First-principles data

BaMn2As2 (I4/mmm) by hybrid DFT (HSE06) => computed band gap 1.05 eV [observed: band gap 0.86 eV (single crystal, infrared transmission)]
BiCuF₆ (C2/m, No. 12) by r²SCAN+U+rVV10 => computed band gap 1.75 eV
Ti8BiSb2 (C2/m) by DFT (r2SCAN) => elastic constant (C44) 83.4 GPa, elastic constant (C55) 37.5 GPa, elastic constant (C66) 75.7 GPa, elastic constant (C15) 0.2 GPa, elastic constant (C25) 15.2 GPa, elastic constant (C35) 4.6 GPa
La₂RhGa (P2₁/m, No. 11) by DFT (r2SCAN) => wavelength (dip in reflectance) 540 nm, reflectance (dip in reflectance) 48 %